(010) orthorhombic LiC surface (space group Immm, orthorhombic), 7.2 Å film; PBE+D3(BJ); ionization potential: 6.2 eV
SiO2 (space group Ima2), neutral O vacancy (site 2 of 3), 36-atom cell; DFT (PBEsol); mean outward shift of the defect site's first shell of neighbours: -0.303 Å; largest shift of a host atom: 0.379 Å
Co2PdNi4 (space group C2/m); MACE-MPA-0 (machine-learned potential); volume: 12 Å³/atom
NbWSe4 (space group Pmmn), neutral W-on-Nb antisite, 24-atom cell; PBE+D3(BJ) (remark: doubtful); density of states within about 0.4 eV of the Fermi level: 0.384 states/eV per atom
orthorhombic In2Ga2PAs3 (space group Pmm2, orthorhombic); PET-OMat-S (machine-learned potential); bulk modulus: 55 GPa
Hf2ZrS3Se3, sheet; DFT (PBEsol); lattice constant a: 3.664 Å; lattice constant b: 19.01 Å; height between the outermost atoms: 3.196 Å
monoclinic Li2ZrO3 (space group C2/c); r2SCAN meta-GGA (remark: doubtful: it includes the strain energy of another functional's geometry); formation energy: -3.0 eV/atom [expt.: formation enthalpy -1760.2 kJ/mol, or -3.0405 eV/atom (298.15 K)]
rhombohedral CoNiGe4 (space group R-3m, rhombohedral); optB88-vdW; density of states within about 0.4 eV of the Fermi level: 0.374 states/eV per atom
(100) orthorhombic SiGe surface (space group Pmma, orthorhombic), 7.9 Å film, hydrogen-capped; vdW-DF-cx; electron affinity: 3.3 eV
(111) Pd surface, 6.7 Å film; PW91; work function: 5.4 eV [expt.: work function 5.55 eV ((111) face)]
monoclinic SnGeO4 (space group P2/c, monoclinic), N-on-O substitution (N_O) (next to 1 Ge and 2 Sn), 1 in 16; r2SCAN meta-GGA; lattice constant a: 4.556 Å; lattice constant b: 5.554 Å; lattice constant c: 5.005 Å; mean distance from the doped site to its 3 nearest neighbours: 2.041 Å; change in volume per atom: 1.052 %
InGaSe2 (space group R3m), sheet, 1 layer; DFT-LDA; cleavage energy: 0.2 J/m2